First-principles data

Crystal & Space group & Case & Method & Remark & Result & observed \\
\hline
tetragonal Mg₃Hg₂S₃Te₂ & I4̄m2 & - & PET-MAD-S 1.6 (machine-learned potential) & - & shear modulus (Hill average) 17.47 GPa; Young's modulus (Hill average) 46.78 GPa; elastic constant C11 78.35 GPa; elastic constant C12 27.35 GPa; elastic constant C13 41.90 GPa; elastic constant C33 57.77 GPa & - \\
Co3Ni2Cu & P3m1 & - & BLYP & - & density of states within about 0.2 eV of the Fermi level 0.950 states/eV per atom; spin polarisation near the Fermi level -66.67 %; largest spin moment on one atom 1.646 μB & - \\
monoclinic LuAg₅ & C2/m & - & SevenNet-0 (machine-learned potential) & - & bulk modulus 77 GPa & - \\
orthorhombic ScCo & Cmcm & cell parameters taken from YCo & r2SCAN & - & net magnetic moment 0.3 μB per atom & - \\
monoclinic Cu₂HfSSe₂ & C2/m & +1.2% uniaxial deformation along [010] & HSE06 & - & computed band gap 1.6 eV & - \\
monoclinic Ag₂HgSiSeTe₃ & Cm & - & PBEsol & - & volume 29 Å³ per atom & - \\
hexagonal Ta₆AlGaP & P6̄ & - & HSEsol & - & computed band gap 0.0 eV & - \\
Ti6Al3C2N & P6322 & +0.75% biaxial strain in the (0001) plane & PBEsol & - & density of states within about 0.4 eV of the Fermi level 0.391 states/eV per atom; energy relative to the unstrained cell 1.351 meV/atom; mean in-plane stress, positive in tension 2.513 GPa & - \\
YInAl2N4 & C2/m & - & PET-OMat-S (machine-learned potential) & without LO-TO splitting & highest zone-center phonon frequency 626 cm⁻¹ & - \\
monoclinic CePd₂Al₃In₅ & Cm & biaxial ε_∥ = -3%, (100) plane & PBEsol & - & lattice constant a 12.39 Å; lattice constant b 4.537 Å; lattice constant c 9.113 Å; density 7.575 g/cm³; mean distance to the nearest neighbour 2.666 Å; shortest distance from Al to its first shell of neighbours 2.504 Å & - \\
trigonal CdGeSe & P3m1 & - & rev-vdW-DF2 & - & density of states within about 0.2 eV of the Fermi level 0.309 states/eV per atom; mean Fermi velocity 6.494 10⁵ m/s & - \\
IrNi5 & P-62m & - & rMS-RPBEl & - & density of states within about 0.2 eV of the Fermi level 1.290 states/eV per atom; spin polarisation near the Fermi level -54.31 %; largest spin moment on one atom 0.797 μB & - \\
ScS4 & P4/mcc & - & HSE06 & doubtful: it includes the strain energy of another functional's geometry & formation energy -0.8 eV per atom & - \\
cubic TaNbWMo & F4̄3m & - & LDA & - & volume 16 Å³ per atom & - \\
triclinic ICl₃ & P1̄ & - & rev-vdW-DF2 & doubtful & mean electron effective mass 0.57 electron masses & - \\
orthorhombic VPdPt & Fmm2 & - & HSE06 & doubtful: it includes the strain energy of another functional's geometry & energy relative to the Pmmm order -7.830 meV/atom & - \\
CsCl-type CoAl & - & - & r2SCAN & doubtful: the average over energy may be far from the value at the Fermi level itself, and can even change the other way & density of states within about 0.2 eV of the Fermi level 0.407 states/eV per atom & - \\
Y4Sn3Si5 & C2 & - & r2SCAN & - & lattice constant a 5.666 Å; lattice constant b 17.28 Å; lattice constant c 5.645 Å; density 5.122 g/cm³; mean distance to the nearest neighbour 2.650 Å; β of the conventional cell 90.99 ° & - \\
Pb3CdTe4 & R-3m & +2.4% biaxial strain in the (0001) plane & LDA & - & computed smallest direct gap 0.594 eV & - \\
triclinic C₅H₆N₂O₅ & P1̄ & biaxial ε_∥ = -2.4%, (001) plane & r2SCAN+rVV10 & - & volume 9 Å³ per atom & unstrained C5H6N2O5 (P-1): volume 9.51 Å³/atom (298 K, diffraction) \\
monoclinic ZnCdS₄ & P2₁/c & - & SCAN+rVV10 & - & volume 19 Å³ per atom & - \\
tetragonal Ni₆CoSi₇ & P4/mmm & biaxial ε_∥ = -1.5%, (100) plane & PBEsol & doubtful & energy relative to the unstrained cell 1.365 meV/atom & - \\
rhombohedral Rb₃K₂CuAsP & R3m & - & PET-MAD-S 1.6 (machine-learned potential) & - & volume 32 Å³ per atom & - \\
monoclinic V₃Ni₂ & C2/c & - & r2SCAN & - & density 7.467 g/cm³; mean distance to the nearest neighbour 2.468 Å; lattice constant a 8.697 Å; lattice constant b 4.600 Å; lattice constant c 6.525 Å; β of the conventional cell 112.9 ° & - \\
cubic LiAlC₄N₄ & P4̄3m & - & WC & - & volume 21 Å³ per atom & - \\
GeS₂-II & - & - & PBEsol & - & lattice constant a 5.579 Å; lattice constant c 9.010 Å; density 3.239 g/cm³; mean distance to the nearest neighbour 2.229 Å & a = 5.48, c = 9.14 Å (II); GeS2 (orthorhombic, Fdd2): density 3.01 g/cm³ (298 K) \\
tetragonal HfMn₂Zn₃ & P4/mmm & - & HSE06 & not the ground state & computed band gap 0.0 eV & - \\
cubic V₄Fe₇RhSi₄ & P4̄3m & - & r2SCAN & doubtful & computed band gap 0.0 eV & - \\
AgInTe2 & I-42d & - & PBEsol & - & volume 33 Å³ per atom & volume 33.02 Å³/atom (diffraction) \\
tetragonal RbPb₂F₅ & I4/mmm & - & LDA & - & computed band gap 3.6 eV & - \\
tetragonal Cd₂TeSO₈ & P4̄m2 & at 1 GPa & PBEsol & doubtful: the cell may not be fully relaxed & volume 27 Å³ per atom & - \\
AuGaSSe & P3m1 & - & rev-vdW-DF2 & - & formation energy -0.1 eV per atom & - \\